manganese(III) chloride (MnCl3) (R3) by r²SCAN+rVV10 -> maximum spin magnetic moment on a single atom 4.345 μB
potassium nickel trifluoride (KNiF3) (P4/mmm), at 1.5 GPa by DFT (LDA) -> maximum spin magnetic moment on a single atom 1.626 μB; vs experiment: KNiF3 (perovskite, Pm-3m) at ambient pressure: ordered moment = 2.2 μB (for Ni)
Cu2FeSnS4 (Fmm2) by DFT (LDA) -> maximum spin magnetic moment on a single atom 2.693 μB
ScBi2FeO6 (scandium bismuth iron oxide) (R3) by DFT (LDA) (remark: not the ground state) -> maximum spin magnetic moment on a single atom 4.079 μB
MnSc2GeTe5 (P3m1) by rev-vdW-DF2 -> maximum spin magnetic moment on a single atom 4.132 μB
CoFe4B2Si (I4/mcm) by DFT (PBE) -> maximum spin magnetic moment on a single atom 1.650 μB
lanthanum titanium trioxide (LaTiO3) (P-3m1), at 2.5 GPa by DFT (PBE) -> maximum spin magnetic moment on a single atom 0.883 μB; vs experiment: LaTiO3 (orthorhombically distorted perovskite, Pnma) at ambient pressure: ordered moment = 0.46 μB (for Ti, neutron scattering)
ScFe6Al6 intermetallic (Immm) by DFT (PBE) -> maximum spin magnetic moment on a single atom 1.820 μB
TiYAl2O6 (titanium yttrium aluminum oxide) (Imm2) by hybrid DFT (HSE06) -> maximum spin magnetic moment on a single atom 0.718 μB
Gd3NCl6 (P-1) by PBE+U -> maximum spin magnetic moment on a single atom 6.860 μB
RbFeCl3 (rubidium iron chloride) (P6_3/mmc) by HSEsol -> maximum spin magnetic moment on a single atom 3.636 μB; vs experiment: ordered moment = 2 μB (for Fe, 1.6 K, neutron powder diffraction)
Ge2MoCrTe6, sheet by PW91 -> maximum spin magnetic moment on a single atom 3.331 μB